Computed values

Within r2SCAN+rVV10, ordered Ba0.5Sr0.25Ca0.25TiO3 in I4/mmm, No. 139 (biaxial ε_∥ = -1%, (110) plane) is found to have a volume of 12.0 Å³/atom.
Within PBEsol, Sr3SnSe in P3m1, No. 156 is found to have a volume of 37.2 Å³/atom.
ordered Ta0.2Nb0.8N in P-6m2, No. 187 (biaxial ε_∥ = -1.2%, (11-20) plane) was studied in PBEsol, where its volume equals 10.5 Å³/atom.
Within MACE-MPA-0 (machine-learned potential), CoNiSi4 in R-3m (-1% uniaxial strain along [11-20]) is found to have a volume of 13.1 Å³/atom.
Within PET-OMat-S (machine-learned potential), RuCuAl4 in P4/mmm, No. 123 is found to have a volume of 16.8 Å³/atom.
CrCoSb4 in P2/m was studied in PET-OMat-S (machine-learned potential), where its volume equals 21.4 Å³/atom.
ZrTi3Si3Ge in Pm (-1.2% biaxial strain in the (001) plane) was studied in r²SCAN, where its volume equals 15.6 Å³/atom.
In the lab, unstrained Te (P3221) shows a volume of 33.77 Å³/atom (diffraction). Te in Pm-3m, No. 221 (biaxial ε_∥ = +2%, (001) plane) was studied in PET-MAD-S 1.6 (machine-learned potential), where its volume equals 33.4 Å³/atom.
Within GFN1-xTB (tight binding), SnSiGe2 in R3m (+2% biaxial strain in the (0001) plane) is found to have a volume of 26.0 Å³/atom.
ordered CdS0.25Se0.5Te0.25 in P3m1, No. 156 was studied in Stillinger-Weber (force field), where its volume equals 28.4 Å³/atom.
ordered Ge0.5Si0.5O2 in I4_1md, No. 109 (uniaxial strain ∥ [110]: +0.5%) was studied in MACE-MPA-0 (machine-learned potential), where its volume equals 8.9 Å³/atom.
Within PBE, Hg3S2Te in I-4m2, No. 119 is found to have a volume of 30.0 Å³/atom.
Within PET-MAD-S 1.6+D3(BJ) (machine-learned potential), wurtzite AlP in P6_3mc, No. 186 is found to have a volume of 20.3 Å³/atom.
Within PBE, CrWN2 in P-3m1 (remark: doubtful) is found to have a volume of 9.3 Å³/atom.
ordered Cd0.5Zn0.5O in Cm, No. 8 (biaxial ε_∥ = -3%, (001) plane) was studied in MACE-MPA-0 (machine-learned potential), where its volume equals 14.2 Å³/atom.
ordered In1.5Ga0.5O3 in R3, No. 146 was studied in r2SCAN+D3(BJ)-ATM, where its volume equals 11.8 Å³/atom.
ordered Ta0.5Nb0.5W in Pmmm, No. 47 was studied in PET-MAD-S 1.6 (machine-learned potential), where its volume equals 16.9 Å³/atom.
Experiment gives CdGeP2 (I-42d) a volume of 22.15 Å³/atom (diffraction). Within PBE+U, chalcopyrite CdGeP2 in I-42d, No. 122 is found to have a volume of 23.2 Å³/atom.
Experimentally, Sr3PbO (Pm-3m) has a volume of 27.32 Å³/atom (diffraction). inverse perovskite Sr3PbO was studied in r²SCAN, where its volume equals 27.7 Å³/atom.
Within r²SCAN, LaBiAl2O6 in I-42m is found to have a volume of 10.8 Å³/atom.
Within r²SCAN, Pb2HgSn2Te5 in P4mm, No. 99 (at 4 gigapascals) is found to have a volume of 29.4 Å³/atom.
Within rigid-ion Morse (force field), Zn2ZrTiO6 in C2/m is found to have a volume of 12.4 Å³/atom.
Within LDA, Na6ZnCd2 in C2/m, No. 12 is found to have a volume of 26.1 Å³/atom.
Within PBEsol, ordered Na0.5Li0.5AlO2 in C222_1, No. 20 is found to have a volume of 11.6 Å³/atom.
DyY in Pm-3m was studied in PET-OMat-S (machine-learned potential) (remark: not the ground state), where its volume equals 32.2 Å³/atom.
Measurements on unstrained WP2 (C2/m) find a volume of 14.60 Å³/atom (diffraction). Within SevenNet-0 (machine-learned potential), monoclinic WP2 (biaxial ε_∥ = -0.5%, (010) plane) is found to have a volume of 14.8 Å³/atom.
ordered Ba0.5Sr0.5TiO3 in P4mm, No. 99 was studied in PBE+U, where its volume equals 12.8 Å³/atom.
Hf3GeO8 in C2/m was studied in PBEsol, where its volume equals 11.6 Å³/atom.
ordered Lu2CTe0.5Se0.5 in R3m, No. 160 was studied in PBEsol, where its volume equals 24.4 Å³/atom.
Ba3Zr2SnO9 in P4/mmm (at 4 GPa) was studied in PBE, where its volume equals 14.6 Å³/atom.
GaSb (uniaxial strain ∥ [110]: +1%) was studied in PBE, where its volume equals 30.2 Å³/atom.
Within rev-vdW-DF2, InB5As6 in Amm2, No. 38 (at 1.5 gigapascals) is found to have a volume of 18.9 Å³/atom.